PBE+D3(BJ) run on diantimony tritelluride in R-3m finished: cell volume per atom = 31.4 A^3/atom [experiment: volume = 31.97 Å³/atom (302 K, diffraction)]
PBE+D3(BJ) run on ordered InTe₀.₂₅Se₀.₂₅S₀.₅ in P3m1 finished: cell volume per atom = 29.1 A^3/atom
MS2 run on zinc-blende aluminium antimonide finished: cell volume per atom = 29.4 A^3/atom [experiment: volume = 28.86 Å³/atom (diffraction)]
PET-OMAD-S (machine-learned potential) run on ordered Ga₀.₅Al₀.₅Sb₀.₂₅As₀.₇₅ in Pm finished: cell volume per atom = 24.2 A^3/atom
DFT (PBE) run on ordered AlSb₀.₂₅As₀.₇₅ in P-43m finished: cell volume per atom = 25.1 A^3/atom
rev-vdW-DF2 run on ordered W₀.₇₅Mo₀.₂₅S₁.₂₅Se₀.₇₅ in Pm finished: cell volume per atom = 19.0 A^3/atom
DFT (r2SCAN) run on Th2Ag in I4/mcm finished: cell volume per atom = 28.0 A^3/atom [experiment: volume = 28.06 Å³/atom (diffraction)]
PBEsol+D3 run on ordered Cs₀.₅K₀.₅NaSe in P-4m2 finished: cell volume per atom = 34.7 A^3/atom
GFN1-xTB (tight binding) run on CuAu-ordered GaAs₀.₅P₀.₅ finished: cell volume per atom = 23.2 A^3/atom
DFT (PBEsol) run on elemental potassium in Im-3m (remark: doubtful) finished: cell volume per atom = 69.1 A^3/atom [experiment: volume = 71.77 Å³/atom (66 K, diffraction)]
PET-OMat-S (machine-learned potential) run on As₂GaIn₂Sb in P3m1 finished: cell volume per atom = 30.0 A^3/atom
DFT-LDA run on α-germanium(II) selenide in Pnma finished: cell volume per atom = 21.7 A^3/atom [experiment: volume = 22.91 Å³/atom (diffraction)]
SevenNet-l3i5 (machine-learned potential) run on Ga₃In₃Se₅Te in Pm finished: cell volume per atom = 25.2 A^3/atom
EAM (force field) run on Ag₅Mg₂ in C2/m finished: cell volume per atom = 18.3 A^3/atom
DFT (PBEsol) run on B1 lithium chloride finished: cell volume per atom = 16.3 A^3/atom [experiment: volume = 17.00 Å³/atom (diffraction)]
PET-OMat-S (machine-learned potential) run on ordered In₀.₂₅Ga₀.₂₅Al₀.₅P in Cm finished: cell volume per atom = 22.1 A^3/atom